HSE gives an isolated sheet of GeSSe (in the unit cell of SnSSe) (remark: doubtful) an IP of 7.25 eV. PET-OMAD-S (machine-learned potential) predicts that ZrTiSi4 (F222) (+0.8% biaxial strain in the (001) plane) has a strain energy Es of 1.523 meV/atom and a mean in-plane stress σ∥ (positive = tensile) of 2.007 GPa. PET-OMAD-S (machine-learned potential) predicts that ordered Ge0.6Si0.4 (R-3m) (-2.4% isotropic strain within the (0001) plane) has a volume of 20.8 Å3/atom. PBE+D4 gives In2BAlN4 (I-4) (+1% isotropic strain within the (001) plane) a computed min. direct gap of 1.380 eV. GGA-PBEsol gives B2 ruthenium aluminide a lattice parameter a of 2.976 Å, a density of 8.070 g cm⁻³, a mean nearest-neighbour distance of 2.577 Å, a distance from ruthenium to the closest atom in its first coordination shell of 2.577 Å and a distance from ruthenium to the furthest atom in its first coordination sphere of 2.577 Å. Measurements on it find a = 2.992 Å (quoted from Fleischer et al.) and a density of 7.95 g/cm³ (B2). DFT-LDA predicts that YAH (yttrium orthoaluminate) (remark: doubtful: it includes the strain energy of another functional's geometry) has an E − E(Pm-3m) of -9.57 meV/atom. GGA-PBEsol gives CuCo5 (P-62m) (+1.2% strain applied along the [1-100] axis) a volume of 10.5 Å3/atom. GGA-PBE predicts that Cr5Te8 (P-3m1) (+1% isotropic strain within the (0001) plane) has a computed VBM–CBM gap of 0.00 eV. PBEsol+SOC gives WMo2ReSe8 (Pmm2) (on the lattice of WMo2ReS8) a density of states N(E) averaged over approximately EF ± 0.4 eV of 0.227 states/eV per atom. GGA-PBE gives SnZrBa2O6 (P4/mmm) a computed min. direct gap of 3.531 eV. Experiment gives BaZr0.5Sn0.5O3 (alloy, Pm-3m) a band gap of 4.2 eV (UV-vis diffuse reflectance at room temperature). GGA-PBE gives Bi2CuAg (Immm) a volume of 24.8 Å3/atom. r²SCAN predicts that TiVHfO6 (P3m1) (under 5 GPa pressure) has a density of states N(E) averaged over approximately EF ± 0.2 eV of 0.269 states/eV per atom, a spin polarization near the Fermi level of 100 % and a maximum site-projected spin moment of 1.079 Bohr magnetons. DFT-LDA gives potassium chromium trifluoride (Pm-3m) a density of states N(E) averaged over approximately EF ± 0.2 eV of 0.186 states/eV per atom, a spin polarization near the Fermi level of 100 % and a maximum site-projected spin moment of 3.396 Bohr magnetons. As measured, KCrF3 (monoclinic perovskite (I112/m), C2/m) has an ordered moment of 3.34 μB (for Cr, 10 K, neutron powder diffraction). GGA-PBEsol gives Sn2Cu3Co3 (Pmm2) (-2.4% strain applied along the [100] axis) a net magnetic moment μ of 0.28 μB per atom. GFN1-xTB (tight binding) gives MoTiS4 (P-6m2) ([1-100] axis strained by +1.5%, remaining dimensions unchanged) (remark: doubtful: it relaxed to a cell whose proportions differ from the given one's by over 8%) a strain energy Es of 1.745 meV/atom and a uniaxial stress (+ tensile, − compressive) of 1.980 GPa. GGA-PBEsol gives SnGe3O8 (Immm) (remark: without LO-TO splitting) a maximum zone-center phonon frequency (no LO-TO splitting) of 819 cm⁻¹.